Computed values

With r2SCAN meta-GGA, we obtain for tetragonal Ca1 O4 Pt2 [#131] a width of the transparency window above the lowest plasmon of 0.05 eV, a width of the spectral range with hyperbolic behavior of 0.43 eV, a chroma C* of 42, a perceptual lightness L* of 70, an a* (CIE 1976 L*a*b*) of -8 and a b* of 41.
With r²SCAN+rVV10, we obtain for CsCaBr3 [Pnma] a ΔHf of -2.26 eV atom⁻¹.
Calculations on orthorhombic Cs2 O3 Ti1 [#63] with r2SCAN meta-GGA yield a net spin moment of 0.00 μB/atom.
Calculations on BiTeBr [Pnma] with r²SCAN with spin-orbit coupling yield a r2SCAN spin splitting at the valence band maximum of 0.000 meV, an αR (VBM, r2SCAN) of 0.00 eV Å, a spin splitting at the bottom of the conduction band with the r2SCAN meta-GGA of 0.000 meV, a r²SCAN conduction-band-edge Rashba constant of 0.00 eV Å and a valley splitting at the valence band maximum (r2SCAN) of 0.000 meV.
With r2SCAN meta-GGA, we obtain for orthorhombic H1 Na1 O1 [#57] a net spin moment of 0.00 μB/atom.
Calculations on cubic F6 Li1 Rb2 Tl1 [#225] with r2SCAN meta-GGA yield a net spin moment of 0.00 μB/atom.
Calculations on orthorhombic MgSiN2 with HSE06 hybrid DFT yield a calculated bandgap energy of 5.58 eV. In experiments on MgSiN2 (Pna21), the band gap is 5.6 eV (wurtzite-type superstructure, orthorhombic, powder, X-ray absorption and emission spectroscopy).
With DFT (PBEsol), we obtain for KMg2Cd2As3 [P-4m2] (remark: without LO-TO splitting) a highest optical phonon frequency at Γ of 265 cm⁻¹.